First-principles data

rocksalt GeS [Fm-3m] by r²SCAN => net spin moment 0.00 μB/atom
Li3IrB2C2 [R-3m] by r²SCAN => net spin moment 0.00 μB/atom
cuprostibite (Cu2Sb) by r2SCAN, for the best-conducting or the mean polarisation (remark: above a zero of ε1 at 1.91 eV that is too damped to count) => lowest plasmon energy for the most conductive or the average polarisation 15.34 eV
CaPb2As2 [R-3m] by r2SCAN+rVV10 => formation energy per atom -0.65 eV/atom
RhPS [Pca2_1] by HSE => calculated bandgap 2.27 eV
LiAsSe2 [Cc] by HSE => calculated bandgap 1.28 eV; vs measured: band gap 1.06 eV (powder)
LiScSiAs [P4/nmm] by GGA-PBEsol => mass per unit volume 3.90 g/cm3, N(EF) 0.42 per eV per atom
AgPbSeF [P4/nmm] by r2SCAN+rVV10 => mass per unit volume 8.63 g/cm3, formation energy with respect to competing phases 0 meV/atom, cohesive energy 3.65 eV/atom
antifluorite Sr2Si by r2SCAN, of the electrons alone, at long wavelengths => refractive index (RI) 3.060, birefringence Δn 0.000
VNiP [P-62m] by r²SCAN => formation energy per atom -0.81 eV/atom
ullmannite-type BiIrTe by rev-vdW-DF2 => formation energy per atom -0.20 eV/atom
YTiNbO6 [P2_1/m] by r2SCAN, of the electrons alone, at long wavelengths => refractive index (RI) 2.312, birefringence Δn 0.190
LuBiMoO6 [Pca2_1] by r²SCAN (remark: without LO-TO splitting) => top zone-centre optical mode 908 cm^-1
NaSnBr3 [Cm] by HSE => calculated direct gap Eg^dir 3.20 eV
La3Ga [Pm-3m] by linear response in PBEsol => total EPC strength 1.97
Li2HgOCl2 [Cmc2_1] by r2SCAN+rVV10 => hydrostatic piezoelectric charge coefficient 13.3 pC/N, algebraically smallest principal piezoelectric strain constant under a polar-axis field -14.9 pC/N, highest piezoelectric charge constant in shear 29.7 pC/N, highest piezoelectric coupling k² for thickness-shear vibration 10.8 %
InSn2I5 [I4/mcm] by HSE => calculated bandgap 1.95 eV
PdTe [R-3m] by GGA-PBEsol => 300 K nanowire resistivity for a square cross section 8 nm on a side 26.9 μΩ·cm
hexagonal Y2O2S [P-3m1] by the Bethe-Salpeter equation (on r2SCAN's bands) => BSE binding energy of the lowest singlet exciton 0.331 eV, energy of the first bright exciton relative to the lowest singlet exciton 0.000 meV
LiCa [Pm-3m], wavelength: 633, thickness: 10 by r2SCAN, from the optical spectrum => conduction-electron plasma energy 5.72 eV
Cs2SeCl6 [Fm-3m] by r2SCAN+rVV10 => mass per unit volume 3.48 g/cm3, formation energy with respect to competing phases -120 meV/atom, cohesive energy 2.80 eV/atom
CeMn2B6 [Immm] by GGA-PBE => net spin moment 0.00 μB/atom
AgAlCl4 [Pc] by HISS => calculated HISS band gap 5.84 eV, calculated HISS minimum direct gap minus fundamental gap 0.02 eV
Na4CuAgAs2 [Pmma] by r2SCAN+rVV10 => net spin moment 0.00 μB/atom